Simulation summary

formula & symmetry & system & functional & remark & ω_max(Γ) [cm^-1] & experiment \\
\hline
delafossite ScCuO2 & R-3m & -0.8% uniaxial strain along [1-100] & PBEsol & without LO-TO splitting & 694 & - \\
tetragonal Li₂InGaSe₄ & I-4 & pressure: 1.5 GPa & r2SCAN & without LO-TO splitting & 383 & - \\
trigonal AuPbAs & P3m1 & - & HSE12s & without LO-TO splitting & 168 & - \\
orthorhombic ZrCu₂ & Cmcm & - & r2SCAN & without LO-TO splitting & 205 & - \\
tetragonal Pb₂Fe₂OS₂F₂ & I4/mmm & - & PBEsol & without LO-TO splitting & 541 & - \\
tetragonal LaAg₃Si & I4mm & - & PBEsol & without LO-TO splitting & 313 & - \\
rhombohedral Cd₅SSe₃Te & R3m & uniaxially strained by +1.2% along [11-20] & r2SCAN & without LO-TO splitting & 274 & - \\
trigonal ZrWS₂Te₂ & P3m1 & pressure: 6 GPa & r2SCAN+rVV10 & without LO-TO splitting & 400 & - \\
monoclinic ordered Ga₀.₂₅Al₀.₇₅N & C2/m & pressure: 8 GPa & PBEsol & without LO-TO splitting & 745 & - \\
orthorhombic zirconium orthogermanate & Cmmm & biaxially strained by +1.5% in the (001) plane & r2SCAN & without LO-TO splitting & 777 & unstrained ZrGeO4 (I41/a): highest zone-centre phonon 802 cm⁻¹ (powder, Raman spectroscopy) \\
HfTiNbC3 & I4mm & - & PBEsol & without LO-TO splitting & 697 & - \\
monoclinic Cd₂Sn₂P₃Sb & C2 & - & PET-OMat-S (machine-learned potential) & without LO-TO splitting & 309 & - \\
tetragonal Ag₄Au₂TaNbS₈ & P-4m2 & biaxially strained by -2% in the (001) plane & SevenNet-0+D3(BJ) (machine-learned potential) & without LO-TO splitting & 360 & - \\
monoclinic BClBrI & P2₁/m & pressure: 2 GPa & LDA & without LO-TO splitting & 887 & - \\
monoclinic SbP₅ & Cm & - & PET-MAD-S 1.6+D3(BJ) (machine-learned potential) & without LO-TO splitting & 432 & - \\
cubic W₆PtAl & Pm-3 & - & HSE12s & without LO-TO splitting & 345 & - \\